Calculated properties

SevenNet-l3i5 (machine-learned potential) gives SnSi₅ (Cmc2₁, no. 36) a lowest ω_opt(Γ) (< 0 if imaginary) of 41.46 cm^-1. LDA predicts that PZT 50/50 (I4mm, no. 107) (under uniaxial strain of +1.5% in the [001] direction, other dimensions fixed) has a computed lowest direct bandgap of 2.656 eV. GFN1-xTB (tight binding) predicts that PbSe (Cmcm) (remark: doubtful: it relaxed to a cell whose proportions differ from the given one's by over 8%) has a volume of 26.0 A^3/atom. As measured, PbSe (Fm-3m) has a volume of 28.67 Å³/atom (298 K, diffraction). GGA-PBEsol predicts that L12 Ni₃Pd (remark: doubtful) has an avg. Fermi velocity vF of 2.340 10⁵ m/s. LDA gives hexagonal silver oxide (P3̄m1, no. 164) (under biaxial strain of +1.5% in the (0001) plane) an average DOS within approximately ±0.2 eV of the Fermi level of 0.586 states/eV per atom, an avg. Fermi velocity vF of 4.171 10⁵ m/s, a strain energy Es of 1.533 meV/atom and a mean biaxial stress (tension positive) of 1.291 GPa. PET-OMat-S (machine-learned potential) gives spinel Sc₂CdSe₄ a formation energy per atom of -1.39 eV per atom. LAK gives zirconium silicate (P4̄m2, no. 115) (keeping the ZrTiO₄ lattice) a computed lowest direct bandgap of 1.876 eV. PET-OMat-S (machine-learned potential) gives GeAs₂STe₃ (Imm2, no. 44) a volume of 27.6 A^3/atom. GGA-PBEsol predicts that MnFe2Pd3Ni6 (Pm) (-0.75% uniaxial strain along [001]) has a longest center-to-vertex distance in the Pd coordination polyhedron of 2.667 Å and an average lateral strain of 0.253 %. GGA-PBE predicts that silver has a bulk elastic modulus of 87 GPa. In the lab, it shows a bulk modulus of 105 GPa (adiabatic). r²SCAN gives α-quartz silica (P3₂21, no. 154) a volume of 12.7 A^3/atom. When it is measured, the volume is 12.55 Å³/atom (diffraction). r²SCAN gives VTiNbO₆ (Cm, no. 8) (under biaxial strain of +1.5% in the (001) plane) a largest on-site spin moment of 1.749 Bohr magnetons.